First-principles data

Hg₂Mn₄Sr₃P₆ (No. 12); r²SCAN+rVV10; formation energy -0.8 eV atom⁻¹
LiBH4 (F-43m); HSE06; computed E_g^dir 7.95 eV
PtK₂As₂ (No. 63); r²SCAN, of the electrons alone, at long wavelengths; refractive index 2.862; Δn 0.923
ScTh (No. 227); r²SCAN+rVV10; density 8.21 g/cm3; energy above the convex hull of competing phases 95 meV per atom; E_coh per atom 5.23 eV atom⁻¹; density of states at the Fermi energy 1.63 per eV per atom
CeSrKSbO₆ (No. 216); r²SCAN+rVV10; formation energy -2.7 eV atom⁻¹
KNaN₆ (No. 124); PBEsol; formation energy -0.2 eV atom⁻¹
TiYGe (No. 129); r²SCAN; formation energy -0.8 eV atom⁻¹
TaAcO₄ (No. 15); r²SCAN; density 8.80 g/cm3; energy above the convex hull of competing phases 25 meV per atom; E_coh per atom 7.31 eV atom⁻¹
K2ZnSnSe4 (I-42m); r²SCAN; density 4.35 g/cm3; energy above the convex hull of competing phases -1 meV per atom; E_coh per atom 3.07 eV atom⁻¹
LiSi₆S (No. 166); HSE06; computed VBM–CBM gap 1.3 eV
NbO₂F (No. 9); r²SCAN+rVV10; static dielectric constant κ 66; vs lab value: NbO2F (alloy, Pm-3m): static permittivity = 80 (film, impedance analyser)
SnCuThSb (No. 129); r²SCAN; volume per atom 24 Å3/atom
YTcSi (P4/nmm), element: Y; PBEsol, harmonic; lowest Γ-point optical phonon frequency (PBEsol, negative if imaginary) 116 1/cm; highest zone-centre vibrational frequency in PBEsol neglecting LO–TO splitting 354 1/cm; PBEsol-calculated frequency of the lowest-lying cell-doubling phonon (negative for an unstable mode) 42 1/cm; most negative imaginary-mode wavenumber calculated with the PBEsol functional (0 if none) 0 1/cm; maximum phonon frequency (PBEsol) 356 1/cm; average phonon frequency (PBEsol) 199 1/cm
Bi₂PbS₄ (No. 166); HSE06; computed E_g^dir 1.57 eV
PdTi₂N (No. 194); r²SCAN; formation energy -1.2 eV atom⁻¹
KNa₂B₃F₁₂ (No. 21); r²SCAN+rVV10; density 2.16 g/cm3; energy above the convex hull of competing phases 39 meV per atom; E_coh per atom 5.01 eV atom⁻¹
Li₂Sb (No. 59), wavelength: 555, thickness: 10; PBEsol, for the best-conducting or the mean polarisation; photon energy at which the interband ε_2 reaches 1 for the best-conducting or the mean polarization 0.78 eV
delafossite TaCuN₂ (No. 166); r²SCAN, of the electrons alone, at long wavelengths; refractive index 3.655; Δn 0.405
SnK₂F₆ (No. 136); r²SCAN; density 3.02 g/cm3; energy above the convex hull of competing phases 17 meV per atom; E_coh per atom 4.11 eV atom⁻¹
cubic perovskite NiKF₃; r²SCAN+U; density 3.97 g/cm3; energy above the convex hull of competing phases -23 meV per atom; vs lab value: density = 3.99 g/cm³ (perovskite)
SnCdF₆ (No. 148); r²SCAN; volume per atom 15 Å3/atom; vs lab value: volume = 15.06 Å³/atom (diffraction)
NaAlC₂N₄ (No. 12); r²SCAN+rVV10 (remark: without LO-TO splitting); highest optical phonon frequency at Γ 2167 1/cm
CuBe2BS4 (Pc), temperature: 300, carriers: holes, doping: 19; AMSET in r²SCAN with spin-orbit coupling; μ_h (AMSET, 300 K) 149 cm²/(V s); S (AMSET, p = 10¹⁹ cm⁻³, T = 300 K) 317 uV/K
ThNF (No. 166); r²SCAN; density 9.34 g/cm3; energy above the convex hull of competing phases -121 meV per atom; E_coh per atom 7.00 eV atom⁻¹
AuSiP (R3m); HSE06; formation energy -0.2 eV atom⁻¹
In₂Ca₃Si₃O₁₂ garnet; r²SCAN; static dielectric constant κ 10
Na2TiWO6 (R3); HSE06, of the electrons alone, at long wavelengths; Δn 0.099; refractive index 2.141
BeHfSi (No. 194); r²SCAN+rVV10; volume per atom 14 Å3/atom
Ir₂Rh₃Ba₂B₄ (No. 69); r²SCAN; formation energy -0.6 eV atom⁻¹
Mo₂InCsO₈ (No. 147); r²SCAN; volume per atom 20 Å3/atom
Ba2NI (R-3m); r²SCAN+rVV10; computed E_g^dir 1.26 eV
Nb₃Th₂KO₁₂ (No. 36); r²SCAN; energy above the convex hull of competing phases 45 meV per atom